Calculated properties

1. BeTe (F-43m): r²SCAN+rVV10 κph,a (300 K, r2SCAN BTE) 83.41 W/(m K), κph(300 K) parallel to b from the Peierls–Boltzmann equation at the r²SCAN level 83.41 W/(m K), lattice thermal conductivity κL in the c direction at 300 K from the phonon BTE with the r2SCAN functional 83.41 W/(m K), MFP below which phonons contribute 50% of κ_lat at 300 K (r²SCAN, BTE) 177.2 nm, average lattice thermal conductivity κL at 300 K without isotope scattering (Boltzmann transport equation, r2SCAN) 169.18 W/(m K), four-phonon contribution to the total scattering rate of heat-carrying phonons at 300 K (BTE, r2SCAN) 10.6 %
2. intermetallic Zr3Ru (Cmcm, orthorhombic): r²SCAN total magnetic moment per atom 0.00 Bohr magnetons per atom
3. Ag2CdGeTe4 (I-4, tetragonal): HSE06 a-axis lattice thermal conductivity at 300 K (BTE, HSE06) 1.24 W/(m K), HSE06 phonon thermal conductivity in the b direction at 300 K from Boltzmann transport theory 1.24 W/(m K), BTE-predicted c-direction phonon thermal conductivity κph at 300 K in HSE06 1.30 W/(m K), HSE06 BTE mean free path Λ50 at 50% thermal conductivity accumulation at 300 K 80.1 nm, κL,avg (300 K, isotopically pure, BTE, HSE06) 1.27 W/(m K), proportion of heat-carrying phonon scattering due to 4-phonon interactions at 300 K (Peierls-Boltzmann equation, HSE06 hybrid functional) 24.5 %
4. Y2MnFeO6 (P21/c): r²SCAN+U density 5.65 g/cc, energy relative to competing phases 20 meV per atom
5. Hf2(PO4)2(SeO4) (Pc, monoclinic): r²SCAN+rVV10 ΔEf -2.56 eV per atom
6. intermetallic ScZr2Bi (Cmcm, orthorhombic): r²SCAN electrical resistivity at 300 K 80.9 uOhm cm
7. Ba2Ru7O18 (P-1): r²SCAN with the gap of HSE06, with independent particles imaginary refractive index k of the film at 365 nm 1.32, Re(ñ) of the film at 365 nm 1.93
8. Mn3SnC (manganese tin carbide) (Pm-3m, cubic): r²SCAN largest atom-resolved magnetic moment 3.04 Bohr magnetons, Js 0.00 T, absolute DOS spin polarization at EF 0.00 %, magnetic energy difference ΔE = E_other − EFM (lowest-energy other order) -86 meV per magnetic atom [expt.: ordered moment 2.3 μB (cubic antiperovskite, for Mn, 6 K, neutron powder diffraction), saturation moment per atom 0.234 μB (cubic antiperovskite, powder, 5 K, SQUID magnetization)]
9. Rb2GeBr2F4 (I4/mmm, tetragonal): the Bethe-Salpeter equation for an X-ray absorption spectrum (on r²SCAN's bands) X-ray absorption cross section at the first maximum of the fluorine K edge from the Bethe–Salpeter equation 1.52 Mb
10. Nd4GeTe3 (I4/mmm, tetragonal): r²SCAN avg. imaginary dielectric constant from band-to-band transitions (800–2500 nm) 8.2, mean absorption cross section per unit volume of a small sphere in water at wavelengths from 700 to 1350 nm 14.3 μm² per μm³, mean absorption cross section per unit volume of a small sphere in water at wavelengths from 400 to 700 nm 15.7 μm² per μm³
11. K2GeAs2 (Ibam, orthorhombic): ensemble Monte Carlo (on r²SCAN's valleys corrected by HSE06) (remark: with couplings borrowed from higher states, still rising where the simulation ends) electron peak velocity v_peak at 600 K 0.191 10⁷ cm/s
12. stannite Cu2ZnSiTe4, (103) surface plane: r²SCAN+rVV10 E_surf 0.58 J m⁻²
13. Sm3NiSi2 (Pnma): r²SCAN width of the spectral range with hyperbolic behavior 0.00 eV, CIELAB chroma C*ab 5, L* 74, red–green coordinate a* 1, CIELAB yellow-blue coordinate b* 4, minimum ħω_p over polarizations 1.07 eV
14. RbAs (rubidium arsenide) (P212121, orthorhombic): r²SCAN calculated Kane energy EP of the lowest direct interband transition 0.81 eV
15. RaF2 (Fm-3m): HSE06, on the structure from r²SCAN+rVV10, of the electrons alone, at long wavelengths HSE06-calculated refractive-index anisotropy Δn 0.000, refractive index n (HSE06) 1.500
16. YPt4Ga6 (P-6m2): r²SCAN shear modulus G 36 GPa, Young's modulus 100 GPa
17. intermetallic Mn8Co (I4/mmm, tetragonal), (100) surface plane: r²SCAN E_surf 1.55 J m⁻²
18. Zn2GeSiN4 (Pmn21, orthorhombic), (010) surface plane: r²SCAN E_surf 1.33 J m⁻²
19. pilsenite (Bi4Te3): vdW-DF3-opt2 ΔEf -0.17 eV per atom
20. Sn(SeO3)2 (P21/c): r²SCAN compression modulus 29 GPa
21. tetragonal LaVO4 (I41/amd, tetragonal): HSE06+D3 ΔEf -3.13 eV per atom
22. Tl2GeTe5 (P4/mbm, tetragonal): r²SCAN+rVV10 cell volume per atom 32.3 Å³/atom
23. CdGa4Sb4Se (R3m, rhombohedral), wavelength: 940, thickness: 600, diameter: 5, bias: 1.2, gap: HSE06, bands: hse06, hole mobility: 270: AMSET (on HSE06's bands) (remark: with an input set by hand) μe in the photodiode 7299.1 cm² V⁻¹ s⁻¹
24. β-Ga2Se3 (Cc): Boltzmann equation in r²SCAN+rVV10 off-diagonal fraction κOD/κL at 300 K (BTE, r2SCAN) 1.65 %, max-to-min anisotropy ratio of the phonon thermal conductivity at 300 K from r²SCAN BTE calculations 1.48, lowest directional κL at 300 K (r2SCAN, phonon BTE) 4.29 W/(m K), mean fractional phonon linewidth at T = 300 K from r²SCAN Boltzmann transport calculations 0.94 %, κl,avg (300 K, phonon BTE, r2SCAN) 5.23 W/(m K), mean phonon thermal conductivity κph at 300 K and 20 nm grain size calculated using r2SCAN with van der Waals corrections 1.604 W/(m K) [expt.: Ga2Se3 (sphalerite, F-43m): thermal conductivity 0.51 W/(m K) (300 K, lattice part)]